Computed values

[PBE] GaAl₃O₆ [R3], (0001) plane strained biaxially by -1.2%: CBM effective mass = 0.38 m_0
[PBE] Nb₃WO₈ [P2/m], (001) plane strained biaxially by +2%, remaining dimensions unchanged: theoretical band gap = 0.00 eV
[PBE] InGaNAs [R3m] (remark: without LO-TO splitting): highest-frequency Γ mode without LO–TO splitting = 464 cm^-1
[PBEsol] BaPb3 [Pm-3m]: volumetric mass density = 9.947 g/cm³, mean NN distance = 3.551 Å, lattice parameter along the a axis = 5.022 Å, average distance from the Ba site to its 12 nearest neighbors = 3.551 Å [experiment: BaPb3 (Mg3In type, R-3m): density = 9.62 g/cm³ (single crystal, X-ray density, single-crystal X-ray diffraction)]
[rSCAN] Au₂PdIn [P4/mmm], (001) plane strained biaxially by -2%: theoretical band gap = 0.00 eV
[LAK] VO₂ [Pnma]: theoretical band gap = 0.00 eV [experiment: VO2 (phase not stated): band gap = 0.67 eV (semiconducting state, below transition)]
[HSE06] MnPS₃ [C2/m], (001) plane strained biaxially by +2.4%: magnetic moment per atom = 0.00 Bohr magnetons per atom
[PBE0] CdZnSe₂ [P3m1]: theoretical direct gap E_g,dir = 2.189 eV [experiment: CdZnSe2 (alloy, F-43m): band gap = 2.1 eV (experimental value quoted from Adachi's 2009 compilation)]